DFT results

* ZrPtP (P6₃/mmc), (101̄2) slab: DFT-r2SCAN γ_surf 1.18 J/m²
* CoPt₄SnSe₁₂ (C2/m): r2SCAN+rVV10 atomic volume 21.4 Å^3/atom
* Ni₇O₈ (Fm3̄m): PBE+U maximum atomic magnetic moment μ_max 1.69 Bohr magnetons, saturation magnetisation μ_0M_s 0.00 T, lowest energy among non-FM spin configurations, referenced to FM -81 meV per magnetic atom
* TiTaTeI7 (P2): DFT-HSE06 calculated electronic band gap 0.47 eV
* Rb₄PdZnSb₂ (C2/m): TASK calculated electronic band gap 1.76 eV
* NaAcSe₂ (P6₃mc): an optimally tuned hybrid (PBE-based) tuned fraction of short-range exact exchange 41.0 %, spread of the WF selected for tuning 2.69 Å²
* Ag₂SnBr₂F₄ (I4/mmm): r2SCAN+rVV10 atomic volume 20.3 Å^3/atom
* lead monoxide (P4̄2₁m): DFT-HSE06 calculated min. direct gap 2.94 eV [observed: PbO (P4/nmm): smallest direct gap = 2.84 eV (300 K, optical absorption)]
* rubidium tetrabromoaurate (P2₁/c): DFT-HSE06 calculated electronic band gap 2.43 eV
* Li2NiGeO4 (Pmn21): r2SCAN+U maximum atomic magnetic moment μ_max 1.66 Bohr magnetons, saturation magnetisation μ_0M_s 0.00 T, lowest energy among non-FM spin configurations, referenced to FM -6 meV per magnetic atom
* Ni₃Zn (I4/mmm): DFT-r2SCAN net spin moment 0.39 μB/atom
* KH4F5 (C2221): r2SCAN+rVV10 net spin moment 0.00 μB/atom
* BaHAt (R3̄m): r2SCAN+rVV10 atomic volume 36.6 Å^3/atom
* NaBaPdS7 (C2/m), no spin: r2SCAN+rVV10 calculated electronic band gap 1.00 eV
* Ca2Zn3Ga (P63/mmc): DFT (LDA) net spin moment 0.00 μB/atom
* CdInGaTe4 (I-4): DFT-r2SCAN enthalpy of formation -0.49 eV per atom
* hexagonal yttrium indium oxide (P6₃cm): DFT-r2SCAN calculated electronic band gap 2.64 eV [observed: band gap = 3.8 eV (powder, diffuse reflectance edge)]
* half-Heusler HfRhAs: DFT-r2SCAN ρ_calc 10.72 g/cc, energy above the convex hull of competing phases -92 meV/atom, cohesive energy E_c 5.96 eV per atom
* Li2SiS3 (Cmc21): r2SCAN+rVV10 enthalpy of formation -1.21 eV per atom
* LiBeBO3 (P1): DFT-r2SCAN ρ_calc 2.63 g/cc, energy above the convex hull of competing phases 57 meV/atom, cohesive energy E_c 5.99 eV per atom
* potassium sodium hexafluorosilicate (Pna2₁), start: r²SCAN: G0W0 from r2SCAN smallest direct energy gap from single-shot GW with r²SCAN orbitals and eigenvalues 12.70 eV, offset of the smallest direct gap above the band gap in G0W0 starting from r2SCAN 0.03 eV
* zinc-blende CoO (F-43m), double counting: following, kelvin: 600: PBEsol+DMFT at 600 K smaller of the magnetic-ion shares of the valence and conduction band edge states in DMFT, taken as 0 when no gap exists or a wide band sets it 0.0 %, DMFT average long-lived local moment per Co atom 2.8 Bohr magnetons
* Si2ON2 (Cmc21): AFQMC on cohesion (against r2SCAN) ΔE_coh (AFQMC − DFT) 0.05 eV per atom
* CsOH·4H₂O (Cm): r2SCAN+rVV10 ρ_calc 2.38 g/cc, energy above the convex hull of competing phases 31 meV/atom, cohesive energy E_c 3.56 eV per atom
* CdNiAlO₄ (C2/c): a study of an altermagnet's splitting in HSE06 (with r2SCAN+U's k-mesh correction) mean AM spin splitting at the HSE06 level 0.055 eV
* CsAgCl₂ (P2/m): DFT-r2SCAN enthalpy of formation -1.40 eV per atom
* Zr₂NiAs₂ (P6₃/mmc): DFT-r2SCAN atomic volume 17.5 Å^3/atom
* LaF3 (P63/mmc): r2SCAN+rVV10 ρ_calc 5.99 g/cc, energy above the convex hull of competing phases 19 meV/atom, cohesive energy E_c 6.26 eV per atom [observed: LaF3 (P-3c1): density = 5.94 g/cm³ (given as specific gravity), cohesive energy = 6.13 eV per atom (heats of formation)]
* Cd₅Mn₃I₁₆ (C2): r2SCAN+rVV10 atomic volume 39.6 Å^3/atom
* Rb3RhO4 (I4/mmm): DFT-r2SCAN atomic volume 19.6 Å^3/atom
* Na₅Co₂F₁₂ (R3): r2SCAN+U (remark: the magnetic order is undecided) maximum atomic magnetic moment μ_max 3.14 Bohr magnetons, saturation magnetisation μ_0M_s 0.14 T, lowest energy among non-FM spin configurations, referenced to FM 0.0 meV per magnetic atom
* TcPt₃ (Pm3̄m): DFT-r2SCAN (remark: the magnetic order is undecided) maximum atomic magnetic moment μ_max 2.23 Bohr magnetons, saturation magnetisation μ_0M_s 0.63 T, magnitude of the spin polarisation P at the Fermi energy 43 %, lowest energy among non-FM spin configurations, referenced to FM 0.3 meV per magnetic atom